Computed values

HfZrSiN3 (I4mm)
functional: DFT (PBE)
calculated Eg: 0.00 eV

pyrite-type NiAs2 (Pa-3)
functional: PET-OMAD-S (machine-learned potential)
modulus of rigidity (Hill average): 53.43 GPa
Young's modulus E in the Hill approximation: 139.9 GPa
elastic tensor component C11: 214.6 GPa
elastic tensor component C12: 76.26 GPa
elastic tensor component C44: 44.92 GPa
Poisson's ratio (Voigt–Reuss–Hill average): 0.309

α-rhombohedral B, -3% equibiaxial strain in (0001), other strain components zero
functional: r2SCAN0
calculated Eg: 2.12 eV
experimental value: unstrained B (phase not stated): band gap = 1.5 eV (300 K)

wurtzite CdSe (P63mc), -3% biaxial strain in the (0001) plane, other dimensions held
functional: DFT (PBEsol)
direction-averaged hole mass mh (harmonic mean): 0.162 m_e
elastic strain energy: 20.37 meV atom⁻¹
average in-plane stress (σxx + σyy)/2 (tensile > 0): -3.984 GPa
experimental value: unstrained CdSe (P63mc): hole mass = 0.6 m_e (density-of-states)

MgAl2O4 spinel, under 3 GPa
functional: DFT (PBEsol)
a: 8.065 Å
density: 3.603 g/cm3
average nearest-neighbor distance: 1.917 Å
d_min(O–first shell): 1.915 Å
maximum first-shell bond length around oxygen: 1.932 Å
dilatation ΔV/V: -1.502 %
experimental value: MgAl2O4 (Fd-3m) at ambient pressure: a = 8.09 Å, density = 3.6 g/cm³

RhPtNiAl3 (P4mm)
functional: DFT (PBEsol)
elastic tensor component C33: 226.7 GPa
elastic tensor component C44: 111.5 GPa
direction-averaged Drude plasma frequency: 5.397 eV
basal-plane Drude plasma energy ħω_p: 5.392 eV
intraband plasma frequency ωp (E ∥ c): 5.406 eV
ρ0λ averaged over transport directions: 12.13 10⁻¹⁶ Ω m²

CsCl-type MgPd (Pm-3m)
functional: EAM (force field)
average volume per atom: 18.0 A^3/atom
experimental value: volume = 15.19 Å³/atom (diffraction)

Au2AgIn (P3m1)
functional: DFT-LDA
ΔEf: -0.01 eV/atom

InAl2SbAs2 (I-4m2)
functional: HSE06 hybrid DFT
calculated Eg: 1.45 eV

WMoGe4 (P4/mmm)
functional: r2SCAN meta-GGA
ΔEf: 0.01 eV/atom

MoTaC2 (P-3m1), with the lattice vectors of MoVC2
functional: DFT (PBEsol)
in-plane ρλ product: 7.898 10⁻¹⁶ Ω m²
ρ0λ along c: 8.061 10⁻¹⁶ Ω m²

CaSn (Cmcm)
functional: DFT (PBEsol)
electrical resistivity at 300 K: 40.3 uOhm cm

TiSiC2 (P-4m2)
functional: DFT (PBE)
direction-averaged hole mass mh (harmonic mean): 0.777 m_e
modulus of rigidity (Hill average): 78.71 GPa
Young's modulus E in the Hill approximation: 207.0 GPa
elastic tensor component C11: 361.2 GPa
elastic tensor component C12: 54.78 GPa

Be (P6_3/mmc), under 10 GPa
functional: DFT (PBEsol)
dilatation ΔV/V: -6.910 %

Ga2AlPN2 (I-4m2)
functional: PET-OMat-S (machine-learned potential)
softest optical mode frequency at q = 0 (negative if unstable): 115.2 cm-1

In (Im-3m)
functional: DFT (PBE)
DOS within ~0.4 eV of EF: 0.478 states/eV per atom

HfSnS4 (I-4)
functional: AM05
ΔEf: -0.73 eV/atom

BeZnSe2 (R3m), +1.5% (0001) biaxial strain
functional: PBE0@PBE
calculated lowest direct bandgap: 4.083 eV

ZrO2 (P4_2/nmc), +3% [110] uniaxial strain, lateral dimensions fixed
functional: DFT (PBE)
remark: doubtful
direction-averaged hole mass mh (harmonic mean): 1.418 m_e

rock-salt ZrN (Fm-3m), at 2.5 GPa
functional: PET-OMAD-S (machine-learned potential)
K0: 254 GPa
experimental value: ZrN (Fm-3m) at ambient pressure: bulk modulus = 248 GPa

HfZr3C4 (Pm-3m)
functional: DFT (PBEsol)
average volume per atom: 12.6 A^3/atom

alpha-Mg
functional: PBE+D3
softest optical mode frequency at q = 0 (negative if unstable): 125.5 cm-1

LiF
functional: DFT (PBE)
calculated lowest direct bandgap: 8.898 eV
experimental value: optical gap = 12.61 eV (at an unstated temperature)

GaAl2N3 (P3m1), -3% biaxial strain in the (0001) plane, other dimensions held
functional: DFT (PBEsol)
average nearest-neighbor distance: 1.867 Å
d_min(Al–first shell): 1.861 Å
maximum first-shell bond length around aluminum: 1.873 Å